Calculated properties

Task: estimate the PBEsol result for Ru3O4 (ruthenium oxide) (#227) (at the lattice parameters of Fe3O4).
Answer: avg. NN distance r_NN 1.939 Å and mean distance between the Ru site and its first-shell neighbors 1.976 Å

Q: What does PBE give for the Ti-Ga-Al compound Ti2GaAl (#47) (+2% isotropic strain within the (001) plane)?
A: The unit cell dimension a is 2.881 Å, the cell parameter along the b axis is 4.110 Å, the length of lattice vector c is 5.549 Å, the ρ is 4.863 g cm⁻³, the avg. NN distance r_NN is 2.773 Å and the shortest Ga–neighbor distance in the first coordination shell is 2.774 Å.

Q: What does PBEsol give for a sheet of MoTe2 (+1.6% biaxial strain in its plane)?
A: The density of electronic states g(E) within roughly 0.2 eV on either side of the Fermi level is 0.240 states/eV per atom, the energy difference ΔE with respect to the unstrained lattice is 6.607 meV atom⁻¹ and the average in-plane stress (tensile positive) is 1.895 N/m.

Q: What does PBE give for SrAl2HfO6 (strontium aluminum hafnium oxide) (#44)?
A: The effective mass of electrons is 1.20 m0.

Q: What does PBEsol give for ScInB2O6 (#148) (-1.2% uniaxial deformation along [1-100])?
A: The mean atomic volume is 10.2 Å3/atom.

Task: estimate the PET-OMat-S+D3(BJ) (machine-learned potential) result for ZnCdIn4Se8 (zinc cadmium indium selenide) (#5).
Answer: bulk modulus K 33 GPa

Task: estimate the PBE result for Sr2PbSnO6 (Fm-3m).
Answer: ΔE_f -1.88 eV atom⁻¹

In experiments on HfPtSi (Pnma), the volume is 15.91 Å³/atom (diffraction).
Q: What does PBEsol give for HfPtSi (hafnium platinum silicide) (#62)?
A: The mean atomic volume is 15.7 Å3/atom.

Q: What does LDA give for indium monosulfide (InS) (#140) (-2.25% uniaxial deformation along [110])?
A: The ⟨ε_⊥⟩ is 0.677 %.

Task: estimate the PBEsol result for Mo2CrN3 (molybdenum chromium nitride) (#167).
Answer: mean atomic volume 9.2 Å3/atom

Q: What does PBEsol give for GeMoS3 (#11)?
A: The ΔE_f is -0.54 eV atom⁻¹.

Task: estimate the PET-OMAD-S (machine-learned potential) result for Hf3WO8 (hafnium tungsten oxide) (#115).
Answer: bulk modulus K 196 GPa

Measurements on ZnO (P63mc) find a volume of 11.80 Å³/atom (diffraction).
Q: What does rigid-ion Morse (force field) give for body-centered tetragonal zinc oxide?
A: The mean atomic volume is 12.1 Å3/atom.

Task: estimate the rSCAN result for Ga7AlSb8 (gallium aluminum antimonide) (#115) (remark: doubtful: it includes the strain energy of another functional's geometry).
Answer: ΔE_f -0.24 eV atom⁻¹

Task: estimate the PBE+D3 result for cesium hexabromoselenate (Cs2SeBr6) (#225) (+2.4% uniaxial deformation along [111]).
Answer: mean atomic volume 37.3 Å3/atom

Task: estimate the PBEsol result for AlB2-type lutetium diboride (-0.5% isotropic strain within the (0001) plane).
Answer: density of electronic states g(E) within roughly 0.2 eV on either side of the Fermi level 0.292 states/eV per atom, mean Fermi velocity ⟨v_F⟩ 6.882 10⁵ m/s, energy difference ΔE with respect to the unstrained lattice 0.901 meV atom⁻¹ and mean biaxial stress (tension positive) -2.355 GPa

When unstrained FeSi (cubic B20, P213) is measured, the highest zone-centre phonon is 454 cm⁻¹ (single crystal, 4 K, far-infrared reflectivity).
Q: What does SevenNet-0 (machine-learned potential) give for epsilon-iron monosilicide (-1% uniaxial deformation along [001]) (remark: without LO-TO splitting)?
A: The highest optical phonon frequency at Γ is 404 cm⁻¹.

Q: What does PBE give for CsCl-type cesium auride (-1% uniaxial deformation along [110])?
A: The energy difference ΔE with respect to the unstrained lattice is 0.205 meV atom⁻¹ and the uniaxial stress (+ tensile, − compressive) is -0.157 GPa.

Task: estimate the PBE+U result for LaBi3Fe4O12 (lanthanum bismuth iron oxide) (#6).
Answer: ΔE_f -1.97 eV atom⁻¹

Task: estimate the PBEsol result for Hf3Ti2N5 (hafnium titanium nitride) (#166).
Answer: unit cell dimension a 3.115 Å, length of lattice vector c 37.72 Å, ρ 11.02 g cm⁻³ and avg. NN distance r_NN 2.181 Å

Task: estimate the PBEsol result for K2S3 (Cmc21) (-3% biaxial strain in the (001) plane) (remark: without LO-TO splitting).
Answer: highest optical phonon frequency at Γ 452 cm⁻¹

Q: What does PBE+D4 give for InGa2AlO6 (indium gallium aluminum oxide) (#8) (-0.8% isotropic strain within the (001) plane)?
A: The reciprocal of the direction-averaged inverse hole effective mass is 5.211 m0.

Task: estimate the PBEsol result for Co3NiSi4 (cobalt nickel silicide) (#146) (+2% isotropic strain within the (11-20) plane) (remark: doubtful).
Answer: energy difference ΔE with respect to the unstrained lattice 10.68 meV atom⁻¹

Q: What does MACE-MPA-0 (machine-learned potential) give for SbGaAs2 (#8)?
A: The Hill-averaged shear modulus G_H is 16.20 GPa and the polycrystalline Young's modulus (Hill) is 40.83 GPa.